Pb4PSbBr2 in P2/m, #10 was studied in r2SCAN, where its volume per atom equals 31.9 Å^3/atom.
Experimentally, C10H8I2N2Pt (C2/c) at ambient pressure has a volume of 13.24 Å³/atom (295 K, diffraction). Within r²SCAN+D3(BJ)-ATM, C10H8I2N2Pt in C2/c, #15 (at a pressure of 1.5 GPa) is found to have a volume per atom of 11.8 Å^3/atom.
Nb3MoSe2Te6 in P3m1, #156 was studied in r²SCAN+rVV10, where its volume per atom equals 25.6 Å^3/atom.
When SrRuO3 (Pnma) is measured, the volume is 12.08 Å³/atom (diffraction). SrRuO3 in P21/m was studied in SCAN+rVV10, where its volume per atom equals 12.5 Å^3/atom.
Within optPBE-vdW, TiBi2RuO6 in R3, #146 is found to have a volume per atom of 12.5 Å^3/atom.
U3Si2C2 in I4/mmm, #139 was studied in PBEsol, where its volume per atom equals 15.3 Å^3/atom.
Experimentally, HgSe (F-43m) has a volume of 28.15 Å³/atom (diffraction). rock-salt mercury(II) selenide was studied in r²SCAN+D3(BJ)-ATM, where its volume per atom equals 23.3 Å^3/atom.
Ac2HfN2O2 in I4/mmm, #139 was studied in r2SCAN, where its volume per atom equals 16.5 Å^3/atom.
In the lab, Ti3C2Si (P63/mmc) at ambient pressure shows a volume of 11.96 Å³/atom (diffraction). Ti3C2Si in P6_3/mmc, #194 (at a pressure of 1.5 GPa) was studied in PBEsol, where its volume per atom equals 11.7 Å^3/atom.
Within r²SCAN+D3(BJ), Ga5H9 in I4mm, #107 (remark: doubtful: two programs disagree under rev-vdW-DF2) is found to have a volume per atom of 16.0 Å^3/atom.
Y2Co6Al3B in P-6m2, #187 (-1% uniaxial deformation along [0001]) was studied in PBEsol, where its volume per atom equals 13.4 Å^3/atom.
Y2BiTe in P4/mmm, #123 was studied in r2SCAN, where its volume per atom equals 30.4 Å^3/atom.
BaCaZnSe3 in Cm, #8 was studied in r2SCAN, where its volume per atom equals 28.7 Å^3/atom.
Within SevenNet-0 (machine-learned potential), InAl5NAs5 in P3m1, #156 is found to have a volume per atom of 22.2 Å^3/atom.
Measurements on Ag6GeSO8 (I41/amd) find a volume of 14.42 Å³/atom (diffraction). Ag6GeSO8 in I4_1/amd, #141 was studied in MACE-MPA-0 (machine-learned potential), where its volume per atom equals 14.7 Å^3/atom.
Within PBEsol, FePdNi in Cmcm is found to have a volume per atom of 12.2 Å^3/atom.
Within SOGGA11, PdNi3Au3In3 in P3m1, #156 is found to have a volume per atom of 18.1 Å^3/atom.
Within HSE06, Mo5Ag3Ni2 in Cm, #8 (at a pressure of 10 GPa) is found to have a volume per atom of 14.3 Å^3/atom.
Within PBEsol, RuCoCu2Al6 in P3m1, #156 is found to have a volume per atom of 14.4 Å^3/atom.
triiron boride in I-42m, #121 ((100) biaxial strain, ε = -1.2%) was studied in PBEsol, where its volume per atom equals 9.1 Å^3/atom.
ordered Cd0.4Zn0.6Se0.6Te0.4 in R3m, #160 (at a pressure of 1.5 GPa) was studied in PBEsol, where its volume per atom equals 26.2 Å^3/atom.
Within BLYP, Rh2AgGe in Fm-3m, #225 is found to have a volume per atom of 15.9 Å^3/atom.
Hf2ZrSiC4 in P3m1, #156 (P3m1-ordered, unlike-pair fraction 20%) was studied in SevenNet-0 (machine-learned potential), where its volume per atom equals 14.4 Å^3/atom.
Rh2Pd3 in R-3m, #166 (-0.8% uniaxial deformation along [1-100]) was studied in PET-OMat-S (machine-learned potential), where its volume per atom equals 14.7 Å^3/atom.
UPd4Al in F-43m, #216 was studied in PBEsol, where its volume per atom equals 16.7 Å^3/atom.
Ba4O3 in R-3m, #166 was studied in MACE-MPA-0 (machine-learned potential), where its volume per atom equals 27.6 Å^3/atom.
Within HISS, Pt3Zn4 in R-3m, #166 is found to have a volume per atom of 15.4 Å^3/atom.
RhCo3Al4 in P4/mmm, #123 was studied in PBEsol, where its volume per atom equals 11.7 Å^3/atom.
Within EAM (force field), CoPt2Cu2Al in Fmm2, #42 (remark: doubtful: it relaxed to a cell whose proportions differ from the given one's by over 8%) is found to have a volume per atom of 13.3 Å^3/atom.
Experiment gives WRh3 (P63/mmc) a volume of 14.00 Å³/atom (diffraction). Within HSE06, WRh3 in I4/mmm, #139 is found to have a volume per atom of 13.9 Å^3/atom.
Within SevenNet-l3i5 (machine-learned potential), HMnOF in Cmc21 is found to have a volume per atom of 11.9 Å^3/atom.
Within PET-OMAD-S (machine-learned potential), BaIn6Sn2 in P4/mmm, #123 (remark: doubtful: it relaxed to a cell whose proportions differ from the given one's by over 8%) is found to have a volume per atom of 28.6 Å^3/atom.